formula & space group & method & formation energy [eV atom⁻¹] & lab value \\
\hline
Cl2Cs2F2Pd & #65 & r²SCAN+rVV10 & -2.05 & - \\
Cl3MgRhSe & #11 & r²SCAN+rVV10 & -1.49 & - \\
CdNiO3 & #148 & PBE & -0.81 & - \\
KNi3PbS2 & R-3m & r2SCAN & -0.51 & - \\
Y2Zn17 & R-3m & r2SCAN & -0.28 & formation enthalpy -533 kJ/mol (298 K, Zn vapour pressure) \\
ThSbSe & P4/nmm & r2SCAN & -1.45 & - \\
B2 OsTi & #221 & r2SCAN & -0.81 & - \\
LiBeP & P4/nmm & r²SCAN+rVV10 & -0.63 & - \\
CsMoRbSe4 & #62 & r²SCAN+rVV10 & -1.02 & - \\
In2LiMg & #139 & r2SCAN & -0.25 & - \\
HgMnP2Sr & #11 & r2SCAN & -0.73 & - \\
ClF6HK2 & #2 & HSE06 & -1.78 & - \\
AuLa4Pt2 & #15 & r2SCAN & -0.99 & - \\
AuCs3Te2 & #167 & r2SCAN & -1.06 & - \\
Bi2O3 & #45 & r²SCAN+rVV10 & -1.33 & Bi2O3 (P21/c): formation enthalpy -576 kJ/mol (298 K) \\
CeNd2TiO7 & Cmc21 & r2SCAN & -3.60 & - \\
Hg2O7Ta2 & #15 & r2SCAN & -2.13 & - \\
MgBiSb2 & P4/mmm & r²SCAN+rVV10 & -0.04 & - \\
Bi2Hg2KNa & #115 & r2SCAN & -0.27 & - \\
Li5OsIrSi3 & R3m & r2SCAN & -0.27 & - \\
SiO2 & Pmn21 & r²SCAN+rVV10 & -3.03 & SiO2 (α-tridymite): formation enthalpy -909.06 kJ/mol, or -3.1406 eV/atom (298 K) \\
BaC2 & R-3m & r²SCAN+rVV10 & -0.06 & BaC2 (I4/mmm): formation enthalpy -17.7 kcal/mol (298 K) \\
Ba2TaO4 & I4/mmm & r2SCAN & -3.05 & - \\
Ba2I2O & #72 & r²SCAN+rVV10 & -2.51 & - \\